DFT results

[GGA-PBEsol] ScNbO4 [Cmmm], +1.2% shear strain between [100] and [001]: reciprocal of the direction-averaged inverse hole effective mass = 2.063 m_e, E(ε) − E(0) = 0.722 meV atom⁻¹, shear stress = 1.513 GPa
[HSE06@PBE] CdZnSSe [P3m1]: calculated band gap = 2.21 eV [experiment: Cd0.5Zn0.5S0.5Se0.5 (wurtzite, P63mc): band gap = 2.43 eV (film, 300 K, optical transmission)]
[GGA-PBE] TaMo3N4 [#10], uniaxially strained by +1.5% along [001]: average DOS within approximately ±0.2 eV of the Fermi level = 0.504 states/eV per atom, E(ε) − E(0) = 4.785 meV atom⁻¹, uniaxial stress σ (positive in tension) = 9.791 GPa
[DFT-LDA] In5Bi3 [#140], uniaxially strained by -2% along [110] (remark: doubtful): E(ε) − E(0) = 1.874 meV atom⁻¹